Computed values

| formula | space group | case | theory | result | experimental value |
|---|---|---|---|---|---|
| orthorhombic CaYCuTe3 | #63 | substitutional magnesium impurity at the copper site (Mg_Cu), substitution level 1/6 | DFT-r2SCAN | unit-cell parameter a 4.261 Å; b lattice parameter 14.29 Å; cell length c 11.43 Å; mean dopant-site bond length (CN = 4) 2.732 Å; change in average atomic volume 1.174 % | - |
| Gd2Sn2O7 | Fd-3m | Si substituting for O (next to 4 Gd), 1 in 28 | DFT-HSE06 | theoretical widest gap in the density of states around E_F 1.259 eV; theoretical energy gap between occupied and unoccupied states 1.230 eV; total spin magnetic moment of the cell 58 μB; max. atomic spin moment m_s 6.952 μB | undoped Gd2Sn2O7 (Fd-3m): band gap = 4.9 eV (experimental value quoted from Pei et al.) |